Computed values

formula & space group & case & experiment & functional & remark & result \\
\hline
ordered Na$_{0.5}$Li$_{0.5}$CuSe & #99 & - & - & PET-OMat-S (machine-learned potential) & - & shear modulus (Hill average) 16.42 GPa; Young's modulus (Hill average) 41.80 GPa; elastic constant C11 89.38 GPa; elastic constant C12 12.38 GPa; elastic constant C13 23.46 GPa; elastic constant C33 25.59 GPa \\
Ga2TeSe & P-6m2 & - & - & MACE-MPA-0+D3(BJ) (machine-learned potential) & - & shear modulus (Hill average) 19.03 GPa; Young's modulus (Hill average) 48.06 GPa; elastic constant C11 75.04 GPa; elastic constant C12 23.55 GPa; elastic constant C13 16.67 GPa; elastic constant C33 48.68 GPa \\
Fe$_{3}$Pt$_{3}$Pd$_{2}$Ni$_{4}$ & #25 & - & - & PET-OMat-S (machine-learned potential) & - & shear modulus (Hill average) 82.74 GPa; Young's modulus (Hill average) 184.6 GPa; Poisson's ratio (Hill average) 0.115; longitudinal speed of sound in a polycrystal 3.880 km/s; transverse speed of sound in a polycrystal 2.558 km/s; elastic Debye temperature 353.4 K \\
ScSbSe3 & R3m & - & - & PET-OMAD-S+D3(BJ) (machine-learned potential) & - & shear modulus (Hill average) 25.90 GPa; Young's modulus (Hill average) 64.69 GPa; elastic constant C11 74.00 GPa; elastic constant C12 20.47 GPa; elastic constant C13 29.97 GPa; elastic constant C33 79.19 GPa \\
rocksalt VN & #225 & - & shear modulus 159 GPa (isotropic average), Young's modulus 357 GPa (NaCl type); VN (Fm-3m): Poisson's ratio 0.256 (film, VRH average of measured elastic constants); VN (cubic, Fm-3m): C11 530 GPa (epitaxial single-crystal film on MgO(001), 1.2 um thick, SAW velocity directional variation), C12 121 GPa (epitaxial single-crystal film on MgO(001), 1.2 um thick, SAW velocity directional variation), C44 132 GPa (epitaxial single-crystal film on MgO(001), 2.6 um thick, SAW velocity directional variation) & PET-OMat-S (machine-learned potential) & - & shear modulus (Hill average) 148.3 GPa; Young's modulus (Hill average) 378.8 GPa; elastic constant C11 572.7 GPa; elastic constant C12 137.8 GPa; elastic constant C44 114.3 GPa; Poisson's ratio (Hill average) 0.277 \\
ordered RbTa$_{0.5}$Nb$_{0.5}$S$_{3}$ & #225 & - & - & PET-MAD-S 1.6+D3(BJ) (machine-learned potential) & - & shear modulus (Hill average) 47.91 GPa; Young's modulus (Hill average) 120.5 GPa; elastic constant C11 170.2 GPa; elastic constant C12 39.50 GPa; elastic constant C44 38.84 GPa \\
TiBiFe2O6 & R3, #146 & - & - & PET-OMat-S (machine-learned potential) & - & shear modulus (Hill average) 36.63 GPa; Young's modulus (Hill average) 101.0 GPa; elastic constant C11 238.9 GPa; elastic constant C12 130.9 GPa; elastic constant C13 94.66 GPa; elastic constant C33 165.8 GPa \\
In$_{2}$AlP$_{2}$As & #156 & lattice fixed to that of In$_{2}$GaP$_{2}$As & - & DFT-PBEsol & - & shear modulus (Hill average) 33.22 GPa; Young's modulus (Hill average) 85.73 GPa; elastic constant C11 118.8 GPa; elastic constant C12 45.61 GPa; elastic constant C13 38.51 GPa \\
YCuOTe & Pmm2 & - & - & DFT-PBEsol & - & shear modulus (Hill average) 30.70 GPa; Young's modulus (Hill average) 81.57 GPa; Poisson's ratio (Hill average) 0.328; longitudinal speed of sound in a polycrystal 4.458 km/s; transverse speed of sound in a polycrystal 2.255 km/s; elastic Debye temperature 275.6 K \\
Al$_{8}$BSi$_{5}$ & #166 & - & - & PET-OMat-S (machine-learned potential) & - & shear modulus (Hill average) 10.59 GPa; Young's modulus (Hill average) 30.17 GPa; elastic constant C11 90.03 GPa; elastic constant C12 57.96 GPa; elastic constant C13 44.53 GPa; elastic constant C33 130.2 GPa \\
Ge$_{3}$C & #115 & - & - & GFN1-xTB (tight binding) & - & shear modulus (Hill average) 46.75 GPa; Young's modulus (Hill average) 120.6 GPa; elastic constant C11 163.7 GPa; elastic constant C12 56.88 GPa; elastic constant C13 66.78 GPa; elastic constant C33 152.1 GPa \\
MnFe$_{2}$Ni$_{9}$ & #123 & - & - & MEAM (force field) & - & shear modulus (Hill average) 85.92 GPa; Young's modulus (Hill average) 222.8 GPa; elastic constant C11 266.8 GPa; elastic constant C12 139.5 GPa; elastic constant C13 139.7 GPa; elastic constant C33 269.8 GPa \\
TiV$_{2}$RuO$_{6}$ & #146 & - & - & MACE-MPA-0 (machine-learned potential) & - & shear modulus (Hill average) 60.77 GPa; Young's modulus (Hill average) 166.7 GPa; elastic constant C11 291.8 GPa; elastic constant C12 180.7 GPa; elastic constant C13 180.9 GPa; elastic constant C33 276.5 GPa \\
NbAs & I41md & - & - & DFT (r2SCAN) & - & shear modulus (Hill average) 93.75 GPa; Young's modulus (Hill average) 237.9 GPa; elastic constant C11 288.2 GPa; elastic constant C12 142.6 GPa; elastic constant C13 116.0 GPa; elastic constant C33 233.0 GPa \\
NbW$_{2}$Re & #99 & - & - & PET-OMat-S (machine-learned potential) & - & shear modulus (Hill average) 128.7 GPa; Young's modulus (Hill average) 334.1 GPa; elastic constant C11 464.6 GPa; elastic constant C12 185.2 GPa; elastic constant C13 179.7 GPa; elastic constant C33 460.3 GPa \\
rock-salt PbS & Fm-3m & at 4 GPa & PbS (Fm-3m) at ambient pressure: C12 29.8 GPa (300 K); PbS (galena, Fm-3m) at ambient pressure: shear modulus 32.6 GPa, C44 24.8 GPa (single crystal, 298 K), Poisson's ratio 0.28 (isotropic mean value for mineral); PbS (rock salt, Fm-3m) at ambient pressure: Young's modulus 70.2 GPa (ultrasonic sound velocity), C11 127 GPa (300 K) & PET-OMat-S (machine-learned potential) & - & shear modulus (Hill average) 27.84 GPa; Young's modulus (Hill average) 73.23 GPa; elastic constant C11 164.3 GPa; elastic constant C12 17.02 GPa; elastic constant C44 12.50 GPa; Poisson's ratio (Hill average) 0.315 \\
InGaAlAs3 & P3m1 & - & - & DFT-PBE & doubtful & shear modulus (Hill average) 31.28 GPa; Young's modulus (Hill average) 78.97 GPa; elastic constant C11 100.1 GPa; elastic constant C12 39.26 GPa; elastic constant C13 26.33 GPa; elastic constant C33 114.3 GPa \\
ordered Sn$_{0.2}$Si$_{0.8}$C & #156 & - & - & MACE-MPA-0 (machine-learned potential) & - & shear modulus (Hill average) 126.0 GPa; Young's modulus (Hill average) 310.4 GPa; elastic constant C11 379.4 GPa; elastic constant C12 102.5 GPa; elastic constant C13 81.80 GPa; elastic constant C33 450.1 GPa \\
Ga$_{2}$MoO$_{6}$ & #136 & - & - & CHGNet 0.3.0 (machine-learned potential) & - & shear modulus (Hill average) 64.34 GPa; Young's modulus (Hill average) 168.3 GPa; elastic constant C11 184.2 GPa; elastic constant C12 118.6 GPa; elastic constant C13 105.2 GPa; elastic constant C33 315.5 GPa \\
ordered GeS$_{1.5}$Se$_{0.5}$ & #156 & - & - & r2SCAN+D3(BJ) & doubtful: the cell is unstable against strain in DFT & shear modulus (Hill average) 26.60 GPa; Young's modulus (Hill average) 65.78 GPa; elastic constant C11 163.1 GPa; elastic constant C12 45.74 GPa; elastic constant C13 10.49 GPa; elastic constant C33 32.75 GPa \\
ordered In$_{0.5}$Ga$_{0.5}$N & #156 & - & - & DFT (LDA) & - & shear modulus (Hill average) 74.52 GPa; Young's modulus (Hill average) 194.0 GPa; elastic constant C11 262.0 GPa; elastic constant C12 113.0 GPa; elastic constant C13 99.04 GPa \\
Tl$_{2}$O$_{3}$ & #167 & - & - & DFT-PBE & doubtful & shear modulus (Hill average) 31.93 GPa; Young's modulus (Hill average) 87.30 GPa; elastic constant C11 184.0 GPa; elastic constant C12 113.7 GPa; elastic constant C13 74.77 GPa; elastic constant C33 126.2 GPa \\
Fe$_{5}$Pd$_{4}$Pt & #123 & - & - & EAM (force field) & - & shear modulus (Hill average) 56.01 GPa; Young's modulus (Hill average) 152.3 GPa; elastic constant C11 278.2 GPa; elastic constant C12 110.8 GPa; elastic constant C13 162.6 GPa; elastic constant C33 202.5 GPa \\
Li4YTaO6 & C2 & - & - & DFT-PBEsol & - & shear modulus (Hill average) 42.65 GPa; Young's modulus (Hill average) 112.8 GPa \\